monoclinic lanthanum vanadate; r2SCAN; formation energy: -3.24 eV/atom
O6RbScSe2 (P63mc, No. 186), structure from r2SCAN relaxation; r2SCAN0; computed band gap: 7.00 eV; vs experiment: optical gap = 4.9 eV (298 K, UV-vis diffuse reflectance)
NiB (Cmcm); LAK; formation energy: -0.18 eV/atom; vs experiment: formation enthalpy = -46 kJ/mol (quoted from thermochemical reference data)
Be4H2O9Si2 (Cmc21, No. 36); B3LYP; computed least direct gap: 8.06 eV
Bi12SiO20 (I23), on the r2SCAN structure; G0W0 from r2SCAN; computed band gap: 3.85 eV; vs experiment: band gap = 3.25 eV (298 K)
EuKPSe4 (P21/m, No. 11); r2SCANh; formation energy: -1.19 eV/atom
chalcopyrite silver thiogallate (I-42d, No. 122); r2SCAN0; computed least direct gap: 3.31 eV; vs experiment: band gap = 2.56 eV
NaTl-type InLi; LDA; bulk modulus: 44 GPa; vs experiment: bulk modulus = 47 GPa
monoclinic copper germanium sulfide; LAK; isotropic shear modulus: 37.9 GPa; isotropic Young's modulus: 97.1 GPa; isotropic Poisson's ratio: 0.282; elastic constant C11: 141 GPa; elastic constant C12: 46.0 GPa; elastic constant C13: 39.5 GPa
triiron phosphide (I-4, No. 82); r2SCANh; lattice constant a: 9.178 Å; lattice constant c: 4.459 Å; vs experiment: a = 9.108, c = 4.455 Å (body-centred tetragonal, X-ray diffraction)
barium azide (P21/m, No. 11); HSEsol; formation energy: -0.19 eV/atom; vs experiment: formation enthalpy = -22.26 kJ/mol (thermochemical measurement)
antifluorite magnesium stannide (Fm-3m, No. 225); rVV10; elastic constant C33: 66.3 GPa; elastic constant C44: 29.7 GPa; elastic constant C66: 29.7 GPa; vs experiment: C44 = 36.6 GPa (sound velocities)